Simulation summary

Q: What does revPBE give for monoclinic In3 O6 Y1 [Pm, #6] (remark: doubtful: it includes the strain energy of another functional's geometry)?
A: The mixing energy relative to Y2O3 and In2O3 in the P21/m structure is 0.417 meV per atom.

Task: estimate the DFT-PBEsol result for the orthorhombic ZrRuP (010) surface (film thickness 3.9 Å).
Answer: work function Φ 4.08 eV

Q: What does PET-OMat-S (machine-learned potential) give for a neutral magnesium vacancy (V_Mg) (site 2 of 3) in wadsleyite (Mg2SiO4) [Imma, #74] (28-atom supercell, referenced to the pure elements)?
A: The defect formation enthalpy ΔHf is 8.42 eV.

Q: What does DFT-PBE give for rhombohedral Ge1 Mg2 O6 Si1 [R3, #146]?
A: The heat of formation is -2.42 eV/atom.

Q: What does DFT-PBE give for the monoclinic Hf1 O4 Zr1 (010) surface [P21/m, #11] (film thickness 7.2 Å)?
A: The E_surf is 0.92 J/m^2.

Q: What does DFT-PBEsol give for the monoclinic Al1 Ga3 N2 P2 (010) surface [Cm, #8] (film thickness 8.8 Å)?
A: The E_vac − E_CBM is 4.10 eV.

Q: What does DFT-r2SCAN give for In substituting for Si in Mo3Si [Fm-3m] (1 in 8)?
A: The energy of substitution is 2.00 eV.

Task: estimate the DFT-PBEsol result for the scheelite-type YAsO4 (001) surface (film thickness 5.6 Å).
Answer: E_surf 0.83 J/m^2

Task: estimate the DFT-r2SCAN result for Ti2CSn MAX phase [P63/mmc] (under +1.6% of biaxial strain in the (0001) plane (on the ordered crystal's own axes)).
Answer: near-Fermi-level density of states (DOS, window half-width ≈ 0.4 eV) 0.459 states/eV per atom

Task: estimate the DFT-PBE result for rhombohedral Au5 Bi1 [R32, #155].
Answer: unit-cell edge length a 5.480 Å, lattice constant c 13.89 Å, D_calc 16.46 g/cc, average distance from each atom to its closest neighbor 2.906 Å and mean nearest-neighbour (NN) distance of gold for a coordination number of 12 3.058 Å

Task: estimate the revTPSS result for a neutral Te vacancy (3-fold site) in a sheet of GeSb2Se2Te2 (28-atom cell) (remark: doubtful).
Answer: E_vac − E_CBM 4.14 eV

Q: What does DFT (LDA) give for α-NaS [P-62m]?
A: The computed minimum direct band gap is 1.514 eV.

Task: estimate the DFT-PBEsol result for the (100) surface of Co4Pt2Ni [C2/m] (12.7 Å film).
Answer: work function Φ 4.95 eV

Q: What does PET-OMat-S (machine-learned potential) give for Cr substituting for Ti (site 2 of 4) in Ti6CN5 [P2/m] (1 in 12)?
A: The energy of substitution is 2.84 eV.

Q: What does DFT-PBEsol give for orthorhombic Cu3 Nb1 S2 Se2 [Cmm2, #35] (remark: doubtful)?
A: The electron band mass is 1.09 m0.

Q: What does DFT-PBEsol give for the trigonal C1 Nb2 (10-10) surface [P-3m1, #164] (film thickness 5.4 Å)?
A: The near-Fermi-level density of states (DOS, window half-width ≈ 0.2 eV) is 1.032 states/eV per atom.

Task: estimate the DFT-PBE result for rhombohedral Cd1 Hf1 O3 [R32, #155].
Answer: D_calc 8.324 g/cc, average distance from each atom to its closest neighbor 2.123 Å, unit-cell edge length a 5.628 Å and mean nearest-neighbour (NN) distance of hafnium for a coordination number of 6 2.109 Å

Q: What does DFT-HSE06 give for triclinic Ge1 Os2 Ru2 Sn3 [P1, #1]?
A: The computed Eg is 0.38 eV.

Task: estimate the DFT-PBEsol result for orthorhombic B2 Co3 Ni1 [Fmm2, #42].
Answer: computed Eg 0.00 eV

Task: estimate the PBE+D3(BJ) result for selenium on the chlorine site (Se_Cl) in hexagonal As1 Cl1 Ta1 [P-6m2, #187] (on 1 of 8 sublattice sites).
Answer: unit-cell edge length a 3.117 Å, lattice constant c 13.79 Å, average of the 3 shortest interatomic distances from the doping site 2.570 Å and ΔV/V (per-atom volumes) -0.021 %

Q: What does SCAN give for the triclinic As1 Fe2 S2 Sb1 (001) surface [P-1, #2] (film thickness 10.8 Å) (remark: doubtful)?
A: The valence band maximum below the vacuum level is 4.94 eV.

Q: What does HSE06@PBE give for the (11-20) surface of wurtzite MgSe [P63mc] (8.4 Å film)?
A: The computed Eg is 3.79 eV.
Experimentally, bulk MgSe (zincblende, F-43m) has a band gap of 4.0 eV.

Task: estimate the DFT-PBEsol result for monoclinic P2 W1 [C2/m, #12].
Answer: unit-cell edge length a 8.462 Å, unit-cell edge length b 3.150 Å, lattice constant c 7.450 Å, D_calc 9.420 g/cc, average distance from each atom to its closest neighbor 2.379 Å and ∠(a, c) of the conventional cell 119.2 deg
Experimentally, it has a = 8.49, b = 3.162, c = 7.456 Å (alpha, monoclinic OsGe2-type, single crystal, single-crystal X-ray diffraction, on the paper's own axes) and a density of 9.3 g/cm³ (α).

Q: What does DFT-PBE give for the (010) surface of Cd4S3Se [Cm] (6.4 Å film)?
A: The E_vac − E_CBM is 4.10 eV.